- tetragonal Cu2BeGeS4 [I-4], -1.5% biaxial strain in the (001) plane: r²SCAN average volume per atom 16.9 Å³/atom
- triclinic C28H30O2S2 [P-1], at 3 GPa: HSE06+D3(BJ) (remark: doubtful: the cell isn't fully relaxed) average volume per atom 8.0 Å³/atom [measured: C28H30O2S2 (P-1) at ambient pressure: volume 9.95 Å³/atom (293 K, diffraction)]
- CdAl4As2P2S [Pm], +1.5% biaxial strain in the (001) plane: MACE-MPA-0 (machine-learned potential) average volume per atom 23.1 Å³/atom
- cubic GaCoNiV [F-43m]: SevenNet-l3i5 (machine-learned potential) average volume per atom 12.0 Å³/atom
- trigonal AlIn2N2P [P3m1]: PET-OMAD-S (machine-learned potential) average volume per atom 16.7 Å³/atom
- monoclinic Sn3SSeTe [C2], C2 order with 71% unlike pairs: PET-OMAD-S (machine-learned potential) (remark: doubtful) average volume per atom 27.0 Å³/atom
- orthorhombic Al4CO4 [Cmc21], -1% biaxial strain in the (001) plane: PET-OMat-S (machine-learned potential) average volume per atom 12.5 Å³/atom [measured: unstrained Al4CO4 (Cmc21): volume 12.46 Å³/atom (diffraction)]
- LiAlSe2 [I-42d]: PET-MAD-S 1.6 (machine-learned potential) average volume per atom 23.2 Å³/atom
- CoCu3In2 [Cm]: PBEsol average volume per atom 14.4 Å³/atom
- scrutinyite (PbO2): BEEF-vdW average volume per atom 14.6 Å³/atom [measured: volume 13.49 Å³/atom (diffraction)]
- CrB-type YSi [Cmcm]: r²SCAN average volume per atom 21.7 Å³/atom
- Ga6AsP5 [R3]: PBEsol average volume per atom 20.5 Å³/atom
- orthorhombic Zn2NiO4 [Imma], -1.5% biaxial strain in the (010) plane: PBEsol average volume per atom 9.9 Å³/atom
- orthorhombic CoW5 [Cmmm], -1.5% uniaxial strain along [100]: PBEsol average volume per atom 14.8 Å³/atom
- triclinic C16H11ISe [P1]: rVV10 average volume per atom 11.5 Å³/atom
- La2MnPd3P4 [P-4m2]: PBEsol (remark: not the ground state) average volume per atom 17.3 Å³/atom